Simulation summary

Formula; Space group; System; Functional; Remark; Result; experiment
(110)-oriented FeBiO4 surface; I41md, tetragonal; 4.8 Å slab; r²SCAN; -; highest spin moment of any atom 2.166 μ_B; -
(110)-oriented V2Cr2GaSe8 surface; Imm2, orthorhombic; 5.0 Å slab; HSEsol; -; highest spin moment of any atom 3.155 μ_B; -
AuInCr4S8; F-43m, cubic; -; LDA; -; highest spin moment of any atom 2.896 μ_B; -
(001)-oriented NiSiO3 surface; C2/c, monoclinic; 9.7 Å slab; optB88-vdW; -; highest spin moment of any atom 1.639 μ_B; -
beta-Si3N4; P63/m, hexagonal; substitutional niobium on the silicon site, dopant: Nb, 4.17%; r2SCAN-L; doubtful: differences from other cells or methods may come from unequal k-meshes, smearings or other settings; highest spin moment of any atom 0.678 μ_B; -
VInSbF6; P3, trigonal; -; r2SCAN+rVV10; -; highest spin moment of any atom 2.355 μ_B; -
KOsOCl4; -; Ca substituting for K in a sheet, 1 in 4; HSE06; -; highest spin moment of any atom 0.179 μ_B; -
CmPd3; Pm-3m, cubic; -; AM05; -; highest spin moment of any atom 6.683 μ_B; -
(110)-oriented TiMnIrGe surface; F-43m, cubic; 8.4 Å slab; HSE06; -; highest spin moment of any atom 4.144 μ_B; -
spinel GeCu2O4; I41/amd, tetragonal; -; GAM; -; highest spin moment of any atom 0.509 μ_B; ordered moment 0.89 μB (for Cu, 2 K, neutron powder diffraction)
Sr3CaS4; Cmmm, orthorhombic; substitutional phosphorus on the sulfur site (next to 1 Ca and 5 Sr), 1 out of 16; r²SCAN; doubtful: two programs disagree under PBEsol; highest spin moment of any atom 0.631 μ_B; -
Ba2RuAlO6; Fm-3m; -; r2SCAN+D3(BJ); not the ground state; highest spin moment of any atom 1.683 μ_B; -
calcite-type FeBO3; R-3c, rhombohedral; neutral oxygen monovacancy, 40 atoms per supercell; GGA-PBEsol; doubtful: the result may have an error that comes from the set-up or the analysis; highest spin moment of any atom 3.546 μ_B; -
(001)-oriented CuTa2O6 surface; P-1, triclinic; 11.9 Å slab; r²SCAN; not the ground state; highest spin moment of any atom 0.705 μ_B; -
MnPd9Ni2; P4/mmm, tetragonal; neutral manganese-on-palladium antisite (site 1 of 4), 48 atoms per supercell; r²SCAN; -; highest spin moment of any atom 4.184 μ_B; -
NpPd2Ge2; I4/mmm; (100) surface, 6.2 Å film; LDA; doubtful: the result may have an error that comes from the set-up or the analysis; highest spin moment of any atom 3.808 μ_B; -
Ag2Cu2TeO6; C2/m; (010) surface, 8.8 Å film; HSEsol; not the ground state; highest spin moment of any atom 0.719 μ_B; -
NiTa2F12; P-1, triclinic; -; r2SCAN+rVV10; -; highest spin moment of any atom 1.775 μ_B; -
CoSnO3; R-3; -; r²SCAN; -; highest spin moment of any atom 2.695 μ_B; -
Mn2Rh6B; Fm-3m, cubic; neutral interstitial boron, 36 atoms per supercell; HSE06; doubtful: the result may have an error that comes from the set-up or the analysis; highest spin moment of any atom 4.375 μ_B; -
Cs4CrSeS3; Cm, monoclinic; -; r²SCAN; -; "highest spin moment of any atom 2.112 μ_B; E_mix (ref. Cs4CrSe4 and Cs4CrS4, both I-42m) 0.536 meV per atom"; -
Mg2Pt9Ni; P4/mmm, tetragonal; substitutional zinc on the magnesium site, 1 out of 8; GGA-PBEsol; doubtful: two programs disagree under PBEsol; highest spin moment of any atom 0.315 μ_B; -
VSnPtSe6; Cm, monoclinic; -; HSEsol; -; highest spin moment of any atom 1.810 μ_B; -
HfTi2Se; -; slab cut parallel to the (110) plane, thickness: approx. 10 Å, indexing: ordered cell, substitution: Mn for outermost Ti; HSE06; doubtful; highest spin moment of any atom 4.077 μ_B; -
Cs2VF4; I4/mmm; (100) surface, 10.6 Å film; r²SCAN; not the ground state; highest spin moment of any atom 2.425 μ_B; -
CsKNa2Te2; P4mm, tetragonal; neutral sodium monovacancy, 24 atoms per supercell; LAK; -; highest spin moment of any atom 0.156 μ_B; -
(100)-oriented CrSnO4 surface; I-4m2, tetragonal; 7.6 Å slab; HSE06; -; highest spin moment of any atom 1.818 μ_B; -
Pu2O2ICl; P4mm, tetragonal; -; PBEsol+U; -; highest spin moment of any atom 5.144 μ_B; -
EuTiO3Cl; -; (100) film, about 9 Å thick, with S for the outermost O; GGA-PBEsol; -; highest spin moment of any atom 6.170 μ_B; -
MnSn2O2Cl2; C2/m, monoclinic; two-dimensional (2D) nanosheet, 2L; vdW-DF-cx; not the ground state; highest spin moment of any atom 4.529 μ_B; -
Sr2ZrMnO6; Fm-3m, cubic; -; r2SCAN+rVV10; not the ground state; highest spin moment of any atom 2.584 μ_B; -
(010)-oriented LiMnF4 surface; P21/c, monoclinic; 7.0 Å slab; GGA-PBEsol; -; highest spin moment of any atom 3.341 μ_B; -